Simulation summary

| formula | space group | system | method | calculated band-gap energy [eV] | experimental value |
|---|---|---|---|---|---|
| GeNiSi | Pnma | keeping the GeRuSi lattice | LDA | 0.00 | - |
| Al₂STe₂ | Imm2 | - | PBEsol | 2.13 | - |
| VTi₂Si₃C₆ | P3m1 | uniaxial [112̄0] strain of +2%, laterally clamped | r2SCAN | 0.00 | - |
| Nb₃HfO₈ | Pmmm | uniaxial [100] strain of +2%, laterally clamped | PBEsol | 0.00 | - |
| Nb₂Mo₅ | C2/m | - | r2SCAN | 0.00 | - |
| β-quartz-type AlPO₄ | - | - | AM05 | 5.77 | AlPO4 (phase not stated): optical gap 8.1 eV |
| C₆H₈N₂O₄S | P2₁/m | - | HSE12 | 5.09 | - |
| SrTaO3 | I4/mcm | +1.5% uniaxial strain along [110], other dimensions held | PBEsol | 0.00 | - |
| ZrPd₂NiSi₄ | Pm | - | HSE06 | 0.00 | - |
| SrTaNO₂ | P4mm | - | HSE06 | 2.69 | SrTaNO2 (tetragonal perovskite, I4/mcm): band gap 2.1 eV (powder, diffuse reflectance) |
| VIr₄Pd₃ | I4/mmm | - | HSEsol | 0.00 | - |
| NaLi2Ba3SbBi2 | Amm2 | - | r2SCAN | 0.92 | - |
| Mn4Si7 | P-4c2 | +1.6% uniaxial strain along [001] | r2SCAN | 0.97 | unstrained Mn4Si7 (P-4c2): band gap 0.6 eV (from intrinsic conduction above 500 C, compositions MnSi1.73 to MnSi1.75) |
| KYIn₂Cl₆ | R3 | ordered R3 structure with 100% unlike-atom pairs | DD-PBE0 | 5.58 | - |
| ScNbO₄ | Cmmm | - | evGW0@r2SCAN | 3.87 | ScNbO4 (P2/c): optical gap 4.8 eV (from a fit with excitons, not a Tauc plot, at room temperature, by diffuse reflectance, on a powder) |
| Ga₄SbBi₃ | P4̄3m | - | LDA | 0.00 | - |
| LaNiAl | P6̄2m | - | vdW-DF3-opt2 | 0.00 | LaNiAl (phase not stated): band gap 0 eV (a metal, no gap) |
| C₄MnNSe₅ | C2/c | - | HSE06+D3(BJ) | 1.58 | - |
| Cs2AgSbF6 | Fm-3m | on the lattice of Cs2KSbF6 | PBEsol | 2.14 | - |
| Ir₂Sn₂SeS | Pc | biaxially strained by +1.2% in the (010) plane | r2SCAN | 0.57 | - |
| SeTe | C2/m | biaxially strained by +1% in the (001) plane | HSE06+D3(BJ) | 0.00 | unstrained Se0.5Te0.5 (alloy, P3121): optical gap 0.75 eV (approximate, nominal composition, optical absorption) |
| Ag3AsS4 | Pmn21 | at 1 GPa | HSE06 | 1.75 | - |
| chalcopyrite CuBS₂ | - | sheared by +2.25% between the [110] and [001] axes | v2-sregTM | 1.75 | unstrained CuBS2 (I-42d): band gap 3.61 eV (powder, UV-Vis diffuse reflectance) |
| Si2Se3 | P-31m | on the lattice of Si2Te3 | rev-vdW-DF2 | 0.00 | - |
| Ag3PS4 | I-42m | -3% biaxial strain in the (001) plane | HSE06 | 2.22 | unstrained Ag3PS4 (Pmn21): band gap 2.43 eV (powder, diffuse reflectance) |
| Ag2Mo2O7 | P-1 | +2% biaxial strain in the (100) plane | HSE06 | 3.49 | unstrained Ag2Mo2O7 (P-1): band gap 2.63 eV (diffuse reflectance) |
| Ag2HgGeSe2Te2 | C2 | - | evGW@r2SCAN | 0.55 | - |
| SiH8 | I-4m2 | at 1 GPa | rev-vdW-DF2 | 6.77 | - |
| AlN | F-43m | at 3 GPa | r2SCAN | 3.95 | AlN (zincblende, F-43m) at ambient pressure: band gap 5.4 eV (indirect) |
| NiSeTe | P2₁3 | P = 2.5 GPa | SOGGA | 0.00 | - |
| 8H-ZnS | P63mc | +2.4% biaxial strain in the (11-20) plane | DSH | 3.53 | unstrained ZnS (8H, P63mc): band gap 3.83 eV |
| Y₂RePt₃Si₄ | P4̄m2 | - | HISS | 0.00 | - |